Simulation summary

ThFe4Co in P-6m2, (21-30) surface / DFT-r2SCAN / surface energy 2.00 J/m²
L12 ScAl3 in Pm-3m, (111) surface / DFT-r2SCAN / surface energy 1.35 J/m²
iron rhodium sulfide (FeRhS4) in P21/c / DFT-r2SCAN / volume 14.3 Å³ per atom
ThMnSi2 in Cmcm / DFT-r2SCAN / volume 18.4 Å³ per atom
Au3PTe4 in Pmn21 / r2SCAN+rVV10 / magnetic moment 0.00 μB per atom
monoclinic Ga2S3 in Cc / DFT-r2SCAN / volume 22.0 Å³ per atom; vs experiment: volume = 21.34 Å³/atom (294 K, diffraction)
CaZrGeO5 in P-1, (110)-oriented surface / DFT-r2SCAN / surface energy 0.87 J/m²
clinopyroxene CaNiGe2O6 / r2SCAN+U / formation energy -2.16 eV per atom
potassium tin sulfide (K2Sn2S5) in C2/c / r2SCAN+rVV10 / volume 26.1 Å³ per atom
orthorhombic ErNiO3, (111)-oriented surface / DFT-r2SCAN / surface energy 1.55 J/m²
CsCl-type ScCo / DFT-r2SCAN / density 5.58 g/cm³ / energy above competing phases -78 meV/atom / cohesive energy 4.67 eV/atom / states at Fermi level 0.29 per eV per atom
Li2SbS3 in P-1 / the RPA on the volume (on r2SCAN's orbitals) / volume by the RPA 20.92 Å³ per atom
ZnSnAsP in Cc, (11-1)-oriented surface / r2SCAN+rVV10 (remark: may be polar) / surface energy 1.00 J/m²
Sc8As4Se3 in C2/m / DFT-r2SCAN / formation energy -1.58 eV per atom
Ti4N in Cmmm, (201) surface / DFT-r2SCAN / work function 4.25 eV
titanium vanadium oxide (Ti2VO4) in C2/c / r2SCAN+U / bulk modulus 173 GPa
scandium copper silicide (ScCuSi) in Pnma / DFT-r2SCAN / volume 15.5 Å³ per atom
molybdenum silicide (Mo3Si4) in I4/mmm, (103)-oriented surface / DFT-r2SCAN / surface energy 2.50 J/m²
Mg2O(SO4) in C2/m / AFQMC on cohesion (with the RPA's size correction) / cohesive energy by AFQMC 4.80 eV per atom / share of the cohesive energy that comes from correlation 38 %
intermetallic Zr5CuBi3 in P63/mcm / DFT-r2SCAN / density 9.66 g/cm³ / energy above competing phases -67 meV/atom / cohesive energy 4.84 eV/atom / states at Fermi level 0.50 per eV per atom
zirconium selenide (Zr2Se3) in C2/m / r2SCAN+rVV10 / shear modulus 44 GPa / Young's modulus 110 GPa
intermetallic Ti6IrGa in Pm-3, (111)-oriented surface / DFT-r2SCAN / surface energy 2.04 J/m²
Fe14CoSi in Cmmm / DFT-r2SCAN / magnetic moment 2.38 μB per atom
SeS7 in C2/c / DFT-HSE06 / calculated least direct gap 2.98 eV